Relaxed structures from a DFT study of Cl on Se's site in PbSe (Fm-3m)

They can include metastable forms and reference structures, such as a clean host or a free molecule. Learned potentials proposed many of the starting structures, and made any amorphous part.

A periodic cell (ClPb27Se26, charge +1), relaxed in r2SCAN+rVV10:
54
Lattice="9.2109 0 -9.2109 0 9.2109 -9.2109 9.2109 9.2109 0" pbc="T T T"
Se 9.221 9.217 -15.359
Cl 12.288 12.274 -15.357
Pb 18.401 15.374 -15.362
Pb 15.367 18.394 -15.35
Se 15.351 15.345 -15.344
Se 9.229 6.139 -12.293
Pb 6.156 6.154 -12.268
Pb 12.289 6.168 -12.262
Se 6.149 9.223 -12.277
Pb 9.207 9.201 -12.286
Se 12.292 9.224 -12.286
Se 9.231 12.284 -12.295
Se 15.355 12.284 -12.281
Pb 18.401 12.282 -12.267
Se 12.295 15.347 -12.286
Pb 12.286 18.397 -12.269
Pb 6.171 12.278 -12.249
Pb 12.289 12.285 -12.164
Pb 6.158 3.071 -9.23
Se 9.215 3.07 -9.212
Se 6.135 6.135 -9.196
Se 12.28 6.133 -9.201
Pb 9.2 6.15 -9.228
Se 3.066 9.219 -9.205
Pb 6.144 9.201 -9.217
Se 9.213 9.219 -9.216
Pb 12.278 9.186 -9.23
Se 15.343 9.219 -9.2
Se 6.13 12.282 -9.194
Pb 9.18 12.28 -9.244
Se 12.282 12.279 -9.206
Se 9.213 15.342 -9.214
Pb 12.277 15.374 -9.234
Pb 9.089 3.068 -6.152
Pb 9.192 9.185 -6.153
Se 6.137 3.072 -6.136
Se 3.078 6.141 -6.139
Se 9.225 6.133 -6.145
Pb 6.162 6.167 -6.139
Pb 12.282 6.262 -6.14
Pb 3.068 9.087 -6.146
Se 6.138 9.223 -6.134
Se 12.286 9.205 -6.139
Pb 6.258 12.283 -6.132
Se 9.22 12.282 -6.144
Pb 12.28 12.279 -6.141
Se 3.081 3.073 -3.076
Se 6.15 6.131 -3.067
Pb 9.209 6.151 -3.073
Pb 6.152 9.2 -3.062
Se 9.228 9.223 -3.083
Pb 3.062 3.071 -0.118
Pb 6.143 6.15 -0.008
Pb 9.197 9.203 -0.017

A periodic cell (ClPb64Se63, charge +1), relaxed in r2SCAN+rVV10:
128
Lattice="-12.2813 0 12.2813 0 12.2813 12.2813 -12.2813 12.2813 0" pbc="T T T"
Pb -6.144 3.071 3.076
Se -3.039 3.071 3.072
Pb -0.103 3.071 3.07
Pb -9.21 6.138 3.073
Se -6.144 6.137 3.074
Se -9.21 9.242 3.072
Pb -9.21 12.178 3.073
Se -12.278 12.284 3.071
Pb -9.208 3.072 6.139
Se -6.142 3.071 6.14
Pb -12.282 6.145 6.145
Se -9.209 6.138 6.138
Pb -6.134 6.146 6.149
Se -3.069 6.14 6.141
Pb 0 6.144 6.144
Pb -15.349 9.212 6.15
Se -12.278 9.211 6.14
Se -6.14 9.211 6.142
Pb -18.415 12.278 6.149
Se -15.35 12.283 6.141
Pb -12.282 12.279 6.144
Se -9.209 12.284 6.14
Pb -6.135 12.279 6.148
Se -12.277 15.352 6.139
Pb -9.209 9.209 6.161
Pb -3.068 9.212 6.15
Pb -15.351 15.352 6.161
Pb -9.208 15.352 6.247
Se -9.21 3.071 9.244
Pb -15.351 6.149 9.213
Se -12.279 6.14 9.211
Se -6.141 6.14 9.214
Pb -3.07 6.149 9.213
Pb -9.21 6.16 9.211
Pb -18.414 9.212 9.215
Se -15.351 9.211 9.212
Pb -12.288 9.212 9.211
Se -9.21 9.212 9.213
Pb -6.133 9.212 9.215
Se -3.07 9.211 9.212
Pb -0.007 9.211 9.211
Se -18.423 12.283 9.214
Pb -15.351 12.274 9.213
Se -12.279 12.283 9.212
Pb -9.21 12.264 9.216
Se -6.142 12.283 9.215
Pb -3.07 12.275 9.213
Pb -18.403 15.353 9.213
Se -15.351 15.352 9.213
Pb -12.299 15.352 9.213
Se -9.21 15.352 9.183
Se -12.279 18.421 9.212
Pb -9.213 3.071 12.18
Se -12.28 3.071 12.284
Pb -18.419 6.145 12.282
Se -15.352 6.14 12.284
Pb -12.285 6.145 12.279
Se -9.211 6.139 12.286
Pb -6.139 6.144 12.283
Se -18.423 9.211 12.286
Pb -15.352 9.212 12.275
Se -12.28 9.212 12.283
Pb -9.211 9.215 12.265
Se -6.142 9.212 12.286
Pb -3.071 9.211 12.275
Se -21.492 12.284 12.286
Pb -18.42 12.279 12.282
Se -15.352 12.283 12.284
Pb -12.286 12.278 12.278
Se -9.211 12.286 12.288
Pb -6.138 12.279 12.282
Se -3.071 12.283 12.284
Pb -0.004 12.278 12.279
Se -18.425 15.352 12.287
Pb -15.351 15.352 12.265
Se -12.278 15.352 12.286
Pb -9.212 15.352 12.287
Se -6.145 15.352 12.29
Se -15.351 18.421 12.284
Pb -12.286 18.426 12.278
Se -9.211 18.418 12.289
Se -12.28 21.492 12.284
Se -12.278 6.139 15.353
Pb -15.354 6.16 15.354
Pb -9.21 6.245 15.354
Pb -18.403 9.209 15.356
Se -15.351 9.211 15.353
Pb -12.299 9.214 15.352
Se -9.21 9.181 15.354
Se -18.424 12.284 15.355
Pb -15.349 12.264 15.354
Se -12.276 12.286 15.352
Pb -9.21 12.285 15.354
Se -6.145 12.286 15.355
Cl -21.491 15.352 15.355
Pb -18.317 15.352 15.356
Se -15.381 15.352 15.354
Pb -12.277 15.352 15.352
Se -9.21 15.352 15.354
Se -18.424 18.42 15.355
Pb -15.348 18.441 15.354
Se -12.275 18.418 15.353
Pb -18.403 21.495 15.355
Se -15.351 21.493 15.353
Pb -12.299 21.49 15.352
Pb -15.354 24.545 15.353
Se -12.278 9.212 18.421
Se -15.35 12.283 18.422
Pb -12.282 12.279 18.426
Se -9.209 12.286 18.42
Se -18.422 15.352 18.423
Pb -15.346 15.353 18.442
Se -12.274 15.352 18.419
Se -21.491 18.421 18.422
Pb -18.416 18.426 18.429
Se -15.349 18.421 18.422
Pb -21.49 21.496 18.442
Se -18.422 21.493 18.423
Se -12.279 12.283 21.493
Pb -18.403 15.353 21.5
Se -15.351 15.352 21.494
Pb -12.299 15.352 21.489
Pb -21.491 18.441 21.497
Se -18.423 18.421 21.496
Se -21.492 21.493 21.494
Pb -21.492 24.545 21.492
Pb -15.357 15.352 24.546
Pb -21.493 21.49 24.547

A periodic cell (ClPb27Se26, charge +1), relaxed in HSE06:
54
Lattice="9.2109 0 -9.2109 0 9.2109 -9.2109 9.2109 9.2109 0" pbc="T T T"
Pb 6.165 9.188 -15.353
Se 9.228 9.217 -15.361
Cl 12.288 12.276 -15.353
Pb 18.398 15.373 -15.36
Se 15.347 15.349 -15.342
Pb 6.157 6.148 -12.271
Se 9.226 6.138 -12.288
Pb 12.285 6.165 -12.261
Pb 3.07 9.192 -12.257
Se 6.149 9.217 -12.276
Pb 9.209 9.201 -12.282
Se 12.296 9.217 -12.295
Pb 6.172 12.283 -12.251
Se 9.231 12.286 -12.296
Se 15.357 12.283 -12.279
Pb 18.402 12.28 -12.265
Se 12.296 15.349 -12.29
Pb 12.286 12.278 -12.156
Pb 6.159 3.07 -9.23
Se 9.215 3.069 -9.208
Se 6.137 6.136 -9.202
Pb 9.199 6.149 -9.229
Se 12.28 6.134 -9.199
Se 3.068 9.215 -9.196
Pb 6.143 9.201 -9.217
Se 9.21 9.216 -9.212
Pb 12.276 9.188 -9.244
Se 15.347 9.216 -9.202
Se 6.13 12.283 -9.197
Pb 9.178 12.281 -9.248
Se 12.282 12.283 -9.219
Se 9.213 15.346 -9.213
Pb 12.275 15.376 -9.235
Pb 3.07 3.074 -6.141
Se 6.152 3.072 -6.136
Pb 9.083 3.069 -6.147
Se 9.229 6.135 -6.148
Se 3.076 6.157 -6.138
Pb 6.163 6.163 -6.139
Pb 12.281 6.263 -6.143
Pb 3.069 9.083 -6.146
Se 6.133 9.217 -6.132
Pb 9.181 9.186 -6.149
Se 12.286 9.191 -6.139
Pb 6.268 12.28 -6.136
Se 9.207 12.28 -6.145
Se 3.079 3.074 -3.063
Se 6.149 6.14 -3.063
Pb 9.206 6.151 -3.07
Pb 6.153 9.204 -3.062
Se 9.224 9.219 -3.08
Pb 3.065 3.067 -0.127
Pb 6.147 6.151 -0.007
Pb 9.199 9.201 -0.021

A periodic cell (ClPb27Se26, net moment 1 μB), relaxed in HSE06:
54
Lattice="9.2109 0 -9.2109 0 9.2109 -9.2109 9.2109 9.2109 0" pbc="T T T"
Pb 6.156 9.201 -15.356
Se 9.227 9.203 -15.372
Cl 12.301 12.276 -15.35
Pb 18.404 15.364 -15.374
Se 15.357 15.359 -15.343
Pb 6.16 6.147 -12.27
Se 9.237 6.151 -12.294
Pb 12.292 6.154 -12.279
Se 6.16 9.215 -12.276
Pb 9.212 9.21 -12.296
Se 12.303 9.21 -12.296
Pb 6.174 12.285 -12.26
Se 9.242 12.286 -12.299
Se 15.376 12.291 -12.273
Se 12.307 15.368 -12.292
Pb 12.288 18.414 -12.282
Pb 12.307 12.286 -12.174
Pb 9.171 12.277 -9.268
Se 9.214 3.064 -9.221
Se 6.143 6.144 -9.195
Pb 9.194 6.147 -9.242
Se 12.283 6.142 -9.205
Se 3.065 9.206 -9.21
Pb 6.141 9.208 -9.221
Se 9.213 9.203 -9.224
Pb 12.27 9.191 -9.249
Se 15.345 9.209 -9.201
Se 6.132 12.284 -9.186
Se 12.286 12.276 -9.217
Pb 15.355 12.281 -9.236
Se 9.212 15.348 -9.22
Pb 12.271 15.362 -9.246
Pb 9.088 3.064 -6.178
Se 9.227 6.141 -6.155
Pb 12.279 6.258 -6.154
Pb 3.061 9.088 -6.16
Pb 9.187 9.192 -6.164
Se 9.211 12.28 -6.156
Pb 12.272 12.28 -6.158
Se 6.156 3.077 -6.139
Se 3.086 6.163 -6.143
Pb 6.157 6.158 -6.142
Se 6.139 9.212 -6.134
Se 12.289 9.182 -6.148
Pb 6.262 12.282 -6.121
Se 3.093 3.076 -3.069
Pb 9.212 6.142 -3.088
Se 6.164 6.155 -3.062
Pb 6.158 9.213 -3.066
Se 9.235 9.211 -3.086
Pb 9.204 12.281 -3.084
Pb 3.041 3.07 -0.142
Pb 6.135 6.146 -0.016
Pb 9.187 9.202 -0.036

A periodic cell (ClPb27Se26, charge +1), relaxed in DD-RSH-CAM:
54
Lattice="9.2109 0 -9.2109 0 9.2109 -9.2109 9.2109 9.2109 0" pbc="T T T"
Se 9.221 9.217 -15.359
Cl 12.288 12.274 -15.357
Pb 18.401 15.374 -15.362
Pb 15.367 18.394 -15.35
Se 15.351 15.345 -15.344
Se 9.229 6.139 -12.293
Pb 6.156 6.154 -12.268
Pb 12.289 6.168 -12.262
Se 6.149 9.223 -12.277
Pb 9.207 9.201 -12.286
Se 12.292 9.224 -12.286
Se 9.231 12.284 -12.295
Se 15.355 12.284 -12.281
Pb 18.401 12.282 -12.267
Se 12.295 15.347 -12.286
Pb 12.286 18.397 -12.269
Pb 6.171 12.278 -12.249
Pb 12.289 12.285 -12.164
Pb 6.158 3.071 -9.23
Se 9.215 3.07 -9.212
Se 6.135 6.135 -9.196
Se 12.28 6.133 -9.201
Pb 9.2 6.15 -9.228
Se 3.066 9.219 -9.205
Pb 6.144 9.201 -9.217
Se 9.213 9.219 -9.216
Pb 12.278 9.186 -9.23
Se 15.343 9.219 -9.2
Se 6.13 12.282 -9.194
Pb 9.18 12.28 -9.244
Se 12.282 12.279 -9.206
Se 9.213 15.342 -9.214
Pb 12.277 15.374 -9.234
Pb 9.089 3.068 -6.152
Pb 9.192 9.185 -6.153
Se 6.137 3.072 -6.136
Se 3.078 6.141 -6.139
Se 9.225 6.133 -6.145
Pb 6.162 6.167 -6.139
Pb 12.282 6.262 -6.14
Pb 3.068 9.087 -6.146
Se 6.138 9.223 -6.134
Se 12.286 9.205 -6.139
Pb 6.258 12.283 -6.132
Se 9.22 12.282 -6.144
Pb 12.28 12.279 -6.141
Se 3.081 3.073 -3.076
Se 6.15 6.131 -3.067
Pb 9.209 6.151 -3.073
Pb 6.152 9.2 -3.062
Se 9.228 9.223 -3.083
Pb 3.062 3.071 -0.118
Pb 6.143 6.15 -0.008
Pb 9.197 9.203 -0.017

A periodic cell (ClPb27Se26, net moment 1 μB), relaxed in DD-RSH-CAM:
54
Lattice="9.2109 0 -9.2109 0 9.2109 -9.2109 9.2109 9.2109 0" pbc="T T T"
Pb 6.156 9.201 -15.355
Se 9.227 9.203 -15.372
Cl 12.3 12.276 -15.351
Pb 18.405 15.364 -15.374
Se 15.357 15.359 -15.342
Pb 6.161 6.148 -12.27
Se 9.237 6.15 -12.295
Pb 12.293 6.154 -12.279
Se 6.16 9.216 -12.276
Pb 9.213 9.21 -12.297
Se 12.304 9.211 -12.297
Pb 6.174 12.285 -12.26
Se 9.242 12.286 -12.3
Se 15.377 12.291 -12.272
Se 12.307 15.367 -12.292
Pb 12.288 18.414 -12.283
Pb 12.308 12.286 -12.188
Pb 9.171 12.276 -9.267
Se 9.212 3.064 -9.222
Se 6.142 6.143 -9.194
Pb 9.194 6.148 -9.242
Se 12.282 6.141 -9.205
Se 3.064 9.207 -9.21
Pb 6.141 9.207 -9.221
Se 9.213 9.205 -9.224
Pb 12.27 9.191 -9.248
Se 15.345 9.21 -9.2
Se 6.131 12.283 -9.186
Se 12.285 12.276 -9.22
Pb 15.355 12.281 -9.234
Se 9.211 15.346 -9.221
Pb 12.271 15.362 -9.245
Pb 9.102 3.064 -6.177
Se 9.228 6.14 -6.155
Pb 12.28 6.245 -6.153
Pb 3.061 9.101 -6.16
Pb 9.187 9.191 -6.164
Se 9.208 12.279 -6.157
Pb 12.273 12.28 -6.158
Se 6.158 3.077 -6.138
Se 3.086 6.165 -6.143
Pb 6.157 6.159 -6.141
Se 6.138 9.213 -6.134
Se 12.289 9.18 -6.149
Pb 6.248 12.282 -6.121
Se 3.093 3.077 -3.067
Pb 9.213 6.143 -3.089
Se 6.164 6.153 -3.062
Pb 6.158 9.213 -3.066
Se 9.235 9.212 -3.087
Pb 9.205 12.282 -3.085
Pb 3.041 3.07 -0.128
Pb 6.135 6.147 -0.015
Pb 9.187 9.201 -0.035
